First-principles data

LAK gives SnZnAg2S3Se (space group #8) a formation energy of -0.57 eV/atom. BLYP gives InPdAu2 (space group #119) (remark: doubtful: it includes the strain energy of another functional's geometry) a formation energy of -0.14 eV/atom. r²SCAN gives AuRhHf4 (space group #123) a formation energy of -0.55 eV/atom. TM gives Pd6Te3Se (space group R3) a formation energy of -0.33 eV/atom. DFT-LDA predicts that PbGeSi4 (space group Imm2) has a formation energy of 0.21 eV/atom. r²SCAN gives InCaGeH (space group #156) a formation energy of -0.40 eV/atom. r²SCAN gives D0c AlPt3 a formation energy of -0.73 eV/atom. Experiment gives AlPt3 (P4/mbm) a formation enthalpy of -280 kJ/mol (quoted from the de Boer 1988 and Pretorius 1991 compilations). HSE predicts that AlRuSc2 (space group #225) (remark: doubtful: it includes the strain energy of another functional's geometry) has a formation energy of -0.65 eV/atom. SevenNet-l3i5 (machine-learned potential) gives SrPtZn (space group P63/mmc) a formation energy of -0.69 eV/atom. PET-OMat-S+D3(BJ) (machine-learned potential) gives BiSb3S4Se2 (space group #8) a formation energy of -0.36 eV/atom. MACE-MPA-0 (machine-learned potential) gives Al2In3N2P3 (space group #160) a formation energy of -0.25 eV/atom. PET-MAD-S 1.6 (machine-learned potential) gives Au2CaBaSb2 (space group #164) a formation energy of -1.01 eV/atom. PET-OMAD-S+D3(BJ) (machine-learned potential) gives Zn5Se2Te3 (space group R3m) a formation energy of -0.41 eV/atom. r²SCAN gives SnRbKCl6 (space group #156) a formation energy of -1.71 eV/atom. r²SCAN predicts that NbW4Ta3 (space group #25) has a formation energy of 0.08 eV/atom. HSE gives SnZnMn (space group #129) (remark: not the ground state) a formation energy of -0.03 eV/atom.